DFT results

strontium hafnium lead oxide (Sr$_2$HfPbO$_6$) [R3] / HSE / average electron effective mass 0.49 m_e
intermetallic Pd$_4$Au$_5$ [I4/mmm] / EAM (force field) / lowest zone-center optical phonon frequency (negative if imaginary) 77.37 cm-1
platinum silver selenide (Pt$_5$AgSe) [P4/mmm] / HSE / average DOS within approximately ±0.2 eV of the Fermi level 0.408 states/eV per atom
Mg$_3$ZnSeS$_2$Te [C2] / r²SCAN / average electron effective mass 0.24 m_e
La$_4$FeCuCo$_2$Ge$_8$ [Cm], under an applied pressure of 5 GPa / r²SCAN / volume per atom 19 Å³/atom
intermetallic Fe$_2$Pt$_7$ [P$\bar{3}$1m], +1% axial strain in the [0001] direction / BEEF-vdW / magnetic moment 1.0 μB per atom
Sc$_2$Cr$_2$CSi$_2$ [C2/m] / GGA-PBEsol / E$_{form}$ -0.6 eV atom⁻¹
intermetallic Mn$_2$Ni$_5$Co [P3m1] / r²SCAN / magnetic moment 1.6 μB per atom
LaTlInBiSe4 [P2/m] / GGA-PBEsol / volume per atom 30 Å³/atom
gadolinium telluride (GdTe$_2$) [P4/nmm], -1% axial strain in the [001] direction / mBEEF / magnetic moment 2.3 μB per atom
anatase-type SnO$_2$ / LDA / volume per atom 13 Å³/atom [experimental value: SnO2 (P42/mnm): volume 11.91 Å³/atom (diffraction)]
Ge$_3$Si$_2$C [P3m1], under an applied pressure of 2 GPa / GFN1-xTB (tight binding) / volume per atom 19 Å³/atom
C$_{26}$H$_{18}$Se$_2$ [P$\bar{1}$], under an applied pressure of 4 GPa / DD-PBE0 / theoretical direct band gap 3.136 eV
rutile NiF2 [P42/mnm] / HSE / theoretical E$_g$ 6.0 eV [experimental value: band gap 9.0 eV]
intermetallic Ta$_3$VNi$_2$ [Fmm2] / LDA / theoretical E$_g$ 0.0 eV
Zr2In [Cmcm] / r²SCAN (remark: without LO-TO splitting) / highest phonon wavenumber at q = 0 (without LO–TO splitting) 189 cm-1
Pb$_3$Hg$_3$SeTe$_5$ [Cm] / r²SCAN (remark: doubtful: it includes the strain energy of another functional's geometry) / E$_{form}$ -0.3 eV atom⁻¹
aluminum oxide (AlO) [P4$_1$2$_1$2], lattice fixed to that of GaO / GGA-PBEsol / Debye temperature (elastic) 560.9 K
SiP4Se7 [P-3m1] / r²SCAN+rVV10 / shear modulus (VRH average) 25.74 GPa / Young's modulus E in the Hill approximation 64.89 GPa / elastic stiffness coefficient c$_{11}$ 122.6 GPa / elastic stiffness coefficient c$_{12}$ 47.16 GPa / elastic stiffness coefficient c$_{13}$ 19.82 GPa / elastic stiffness coefficient c$_{33}$ 46.18 GPa
C$_{51}$H$_{33}$Cl$_3$O$_4$S$_4$ [P1], under an applied pressure of 2 GPa / r²SCAN+D3(BJ) (remark: doubtful: the cell isn't fully relaxed) / average electron effective mass 4.79 m_e
high-temperature hexagonal BaAl$_2$O$_4$, (0001) in-plane biaxial strain of -1.2% / HSE / volume per atom 15 Å³/atom [experimental value: unstrained BaAl2O4 (P6322): volume 14.88 Å³/atom (diffraction)]
intermetallic NpSn$_3$ [P4/mmm], (100) in-plane biaxial strain of +0.5% / HISS / theoretical E$_g$ 0.0 eV [experimental value: unstrained NpSn3 (Pm-3m): band gap 0 eV (a metal, no gap)]
intermetallic NiIn$_4$ [Im$\bar{3}$m] / GGA-PBEsol / volume per atom 22 Å³/atom
intermetallic Co$_3$CuAl$_3$ [R3m], +1.5% axial strain in the [0001] direction / PET-OMat-S (machine-learned potential) / volume per atom 13 Å³/atom
ZnTe [P6422], -2% biaxial strain in the (10-10) plane / bond-order (force field) / E$_{strain}$ 6.674 meV/atom / mean in-plane normal stress in the tension-positive convention -2.214 GPa
intermetallic CaCrRh$_2$ [P4/mmm] / r²SCAN-L / E$_{form}$ -0.1 eV atom⁻¹
intermetallic Mo$_2$Al$_3$ [I4/mmm], (001) in-plane biaxial strain of +2.4% / HISS / theoretical E$_g$ 0.0 eV
intermetallic Sr$_2$CoAl [R3m], lattice fixed to that of Sr$_2$PdAl / r²SCAN / average DOS within approximately ±0.2 eV of the Fermi level 0.937 states/eV per atom / ⟨v$_F$⟩ 3.149 10⁵ m/s / shear modulus (VRH average) 7.45 GPa / Young's modulus E in the Hill approximation 19.33 GPa / elastic stiffness coefficient c$_{11}$ 37.66 GPa / elastic stiffness coefficient c$_{12}$ 18.26 GPa
rubidium magnesium copper telluride (RbMgCuTe$_2$) [I$\bar{4}$m2], +1% axial strain in the [110] direction / r²SCAN / E$_{strain}$ 0.224 meV/atom / σ (uniaxial, tension positive) 0.246 GPa
L12 TiPd3 [Pm-3m], +2.4% biaxial strain in the (111) plane / GGA-PBEsol / E$_{strain}$ 19.59 meV/atom / mean in-plane normal stress in the tension-positive convention 8.685 GPa
intermetallic YSc$_2$Au$_3$ [P4/mmm] / rev-vdW-DF2 / theoretical E$_g$ 0.0 eV
copper cadmium titanium selenide (Cu$_2$CdTiSe$_4$) [Amm2] / r²SCAN / volume per atom 24 Å³/atom